Ni2CoFe (#166) by PBEsol -> heat of formation 0.01 eV per atom
ordered In0.5Ga0.5N (#8) by r2SCAN -> heat of formation -0.32 eV per atom
Cd4Cu5Co3Sr3 (#186) by PBE -> heat of formation 0.06 eV per atom
cadmium indium telluride (CdIn2Te4) (#40) by r2SCAN -> heat of formation -0.49 eV per atom
NiIrRu2 (#156) by PBE -> heat of formation 0.02 eV per atom
Al2Ni7Si2 (#187) by MACE-MPA-0 (machine-learned potential) -> heat of formation -0.47 eV per atom
GaCuCd4O6 (#10) by PBEsol -> heat of formation -1.06 eV per atom
ZnCuCl4 (#115) by PBE+D3 (remark: doubtful: it includes the strain energy of another functional's geometry) -> heat of formation -0.83 eV per atom
GeAs2S2Te2 (#160) by LDA -> heat of formation -0.04 eV per atom
Hf3Sn3N8 (R-3m) by PBE -> heat of formation -0.74 eV per atom
ordered PbZr0.5Ti0.5O3 (#99) by PBE -> heat of formation -2.42 eV per atom
InGaSSe (P-6m2) by PET-OMat-S+D3(BJ) (machine-learned potential) -> heat of formation -0.55 eV per atom
GeSi3O8 (Pmmm) by rSCAN (remark: doubtful: it includes the strain energy of another functional's geometry) -> heat of formation -2.55 eV per atom
α-silicon nitride by PBE -> heat of formation -1.10 eV per atom; vs lab value: formation enthalpy -828.9 kJ/mol (α)
ordered In0.5Al0.5P0.5Sb0.5 (#115) by TPSS -> heat of formation -0.18 eV per atom
indium vanadate-V by TPSS (remark: doubtful: it includes the strain energy of another functional's geometry) -> heat of formation -1.97 eV per atom
ZrMg4N4 (#215) by PET-OMAD-S (machine-learned potential) -> heat of formation -0.82 eV per atom
Sr2SO (#123) by PBE (remark: doubtful: it includes the strain energy of another functional's geometry) -> heat of formation -2.20 eV per atom
BiSbTe3, 2D sheet by SevenNet-l3i5 (machine-learned potential) -> heat of formation -0.19 eV per atom
NiNbSi (#216) by LDA -> heat of formation -0.44 eV per atom
CsCl-type LiAu (Pm-3m) by PET-OMat-S (machine-learned potential) -> heat of formation -0.55 eV per atom
La2RuAlO6 (C2/m) by PBE -> heat of formation -2.64 eV per atom
hafnium silicate (HfSiO4) (#65) by MACE-MPA-0 (machine-learned potential) -> heat of formation -3.10 eV per atom; vs lab value: HfSiO4 (I41/amd): formation enthalpy -2050 kJ/mol (powder, 298 K, drop solution calorimetry)
PbCuKN2 (#115) by PBE -> heat of formation 0.75 eV per atom